First-principles data

Cu3IrGa8 (space group Pm-3m) by HSE06 → lowest optical phonon at the zone centre (negative if imaginary) 83.59 cm⁻¹
InAu$_{2}$Sb (space group P$\bar{1}$) by r2SCAN → density 11.82 g/cm³, mean distance to the nearest neighbour 2.803 Å, lattice constant a 7.248 Å, lattice constant b 7.302 Å, lattice constant c 7.767 Å
SrPd$_{2}$GaAl (space group I$\bar{4}$m2) by PET-OMat-S (machine-learned potential) → elastic constant C44 29.43 GPa, Poisson's ratio (Hill average) 0.371, longitudinal speed of sound in a polycrystal 3.892 km/s, transverse speed of sound in a polycrystal 1.764 km/s, elastic Debye temperature 215.7 K
scrutinyite-type tin dioxide, +1.2% uniaxial strain along [001] by HSEsol → onset of strong absorption (10 per μm) 4.883 eV, reflectance at 589 nm 10.52 %, refractive index at 589 nm 1.960, extinction coefficient at 589 nm 0.000, refractive index at 193 nm 2.178, extinction coefficient at 193 nm 0.369; vs experiment: unstrained SnO2 (cassiterite, P42/mnm): refractive index = 1.9968 (at 589 nm, anisotropic crystal)
SnClI (space group Pnma) by LDA → mean electron mass 0.44 m_e
Se$_{3}$Te$_{2}$ (space group Cc), +3.6% biaxial strain in the (001) plane by DD-r2SCANH → calculated smallest direct gap 1.795 eV; vs experiment: Te0.4Se0.6 (alloy, P3121): band gap = 1.25 eV (film, transmittance and reflectance)
LuCoC$_{2}$ (space group P4/nmm) by r2SCAN → density 10.04 g/cm³, mean distance to the nearest neighbour 1.796 Å, lattice constant a 3.429 Å, lattice constant c 7.254 Å, mean distance from the Co site to its 4 nearest neighbours 2.013 Å
gamma-GaSe (space group R3m), at 4.5 GPa by r2SCAN+D3(BJ) → volume 22.1 Å³/atom; vs experiment: GaSe (P63/mmc) at ambient pressure: volume = 24.13 Å³/atom (diffraction)
CaPtGa$_{6}$ (space group P4/mmm), -1% biaxial strain in the (001) plane by OFR2 → calculated band gap 0.00 eV
TiCoRhSi (space group Cmmm) by PBEsol → density of states within about 0.4 eV of the Fermi level 0.657 states/eV per atom
NaMoGa$_{2}$F$_{6}$ (space group Fm$\bar{3}$m) by PBEsol → volume 14.9 Å³/atom
Ni$_{2}$AuIn$_{2}$ (space group P3m1) by PET-OMat-S (machine-learned potential) → bulk modulus 105 GPa
B$_{5}$P$_{2}$As$_{2}$Sb (space group R3m) by r2SCAN → mean electron mass 0.30 m_e
MgAu$_{2}$SnSe$_{4}$ (space group I$\bar{4}$) by PET-MAD-S 1.6 (machine-learned potential) (remark: without LO-TO splitting) → top optical phonon 278 cm-1
MnFeNi$_{4}$Ga$_{2}$ (space group P4/mmm), +3% uniaxial strain along [001] by PBEsol+SOC → net moment 0.94 μB/atom
C$_{4}$H$_{10}$Cl$_{2}$N$_{6}$O$_{4}$Zn (space group P2$_{1}$/c) by r2SCAN → lattice constant a 8.113 Å, lattice constant b 7.333 Å, lattice constant c 11.56 Å, density 2.019 g/cm³, mean distance to the nearest neighbour 1.215 Å, β of the conventional cell 125.0 °; vs experiment: a = 8.02, b = 7.26, c = 11.54 Å (X-ray diffraction, on the paper's own axes)
double perovskite LiLa$_{2}$RuO$_{6}$, +1.2% biaxial strain in the (001) plane by HSE06 → onset of strong absorption (10 per μm) 3.550 eV, reflectance at 589 nm 16.64 %, refractive index at 589 nm 2.378, extinction coefficient at 589 nm 0.000, refractive index at 193 nm 2.840, extinction coefficient at 193 nm 0.639
calcium hydride (space group Fm$\bar{3}$m) by BLYP+D3 → calculated band gap 0.41 eV
CaIn (space group Pm$\bar{3}$m) by HSE06 → calculated band gap 0.00 eV
α-As2Te3 (space group C2/m), +1% uniaxial strain along [001] by r2SCAN+D3(BJ) → lattice constant a 14.54 Å, lattice constant b 4.009 Å, lattice constant c 10.05 Å, density 6.061 g/cm³, mean distance to the nearest neighbour 2.704 Å, shortest distance from As to its first shell of neighbours 2.641 Å; vs experiment: As2Te3 (C2/m): a = 14.4 Å (300 K, on the paper's own axes); unstrained As2Te3 (C2/m): density = 6 g/cm³ (300 K)
Hf$_{3}$Co$_{4}$Ge$_{4}$ (space group Immm) by PBEsol → energy of formation -0.67 eV/atom
Mn$_{3}$WO$_{6}$ (space group R$\bar{3}$), -0.5% uniaxial strain along [11-20] by TASK (remark: not the ground state) → net moment 1.50 μB/atom
RbHgNO3Cl2 (space group P63/mmc) by SevenNet-l3i5 (machine-learned potential) → energy of formation -0.87 eV/atom
plutonium monoselenide (space group Pm$\bar{3}$m) by PBEsol → elastic constant C12 52.79 GPa, elastic constant C44 43.67 GPa, largest spin moment on one atom 5.276 μB, Poisson's ratio (Hill average) 0.274, longitudinal speed of sound in a polycrystal 3.382 km/s, transverse speed of sound in a polycrystal 1.889 km/s